Calculated properties

We ran r²SCAN on tetragonal LaSc$_2$S$_4$I (space group P4/mmm, #123) (remark: without LO-TO splitting) and found that its top zone-centre optical mode is 308 cm^-1.
We ran HSEsol on monoclinic Zn$_4$SSe$_2$Te (space group Pm, #6) and found that its calculated energy gap is 1.91 eV.
When trigonal SnSSe (space group P$\bar{3}$m1, #164) is calculated with PBE+D3(BJ), the cell volume per atom is 23.0 Å3/atom.
When Cu3SbSe4 (space group R3m) (at 4.5 GPa) is calculated with revTPSS, the mean density of states in a window of roughly ±0.2 eV centred on E$_F$ is 0.537 states/eV per atom.
We ran GGA-PBE on orthorhombic tungsten trioxide (space group Cmcm, #63) and found that its heat of formation is -2.22 eV/atom. As measured, WO3 (P21/c) has a formation enthalpy of -201.45 kcal/mol (298 K, yellow form).
We ran GFN1-xTB (tight binding) on columbite titanium dioxide and found that its cell volume per atom is 9.2 Å3/atom. Measurements on TiO2 (P42/mnm) find a volume of 10.40 Å³/atom (diffraction).
When tetragonal lead zirconate (space group P4mm, #99) (+2% (001) biaxial strain) is calculated with GGA-PBEsol, the unit cell dimension a is 4.200 Å, the lattice parameter c is 4.180 Å, the D$_{calc}$ is 7.802 g/cm³, the average distance from each atom to its closest neighbor is 2.152 Å, the shortest Zr nearest-neighbour distance is 1.981 Å and the maximum first-shell Zr–neighbour separation r$_{max}$ is 2.199 Å. In the lab, unstrained PbZrO3 (Pbam) shows a density of 8.3 g/cm³.
When tetragonal BaSr$_2$Ti$_3$O$_9$ (space group P4/mmm, #123) (+1.6% (001) biaxial strain) is calculated with PET-OMat-S (machine-learned potential), the cell volume per atom is 12.8 Å3/atom.
When cubic perovskite lead metastannate is calculated with revTPSS, the m$_e$* is 0.25 m_e.
We ran PW91 on a sheet of GeBi2Te4 (+0.8% uniaxial strain in its plane, at right angles to a shortest lattice vector) and found that its directionally averaged hole effective mass (harmonic mean) is 0.634 m_e.
When PbCl2-type ytterbium dihydride (+2% [100] uniaxial strain) is calculated with GGA-PBEsol, the cell volume per atom is 10.8 Å3/atom. Experimentally, unstrained YbH2 (Pnma) has a volume of 11.78 Å³/atom (diffraction).
When tetragonal HfTiNb$_2$O$_8$ (space group I$\bar{4}$2m, #121) is calculated with MACE-MPA-0 (machine-learned potential) (remark: without LO-TO splitting), the top zone-centre optical mode is 674 cm^-1.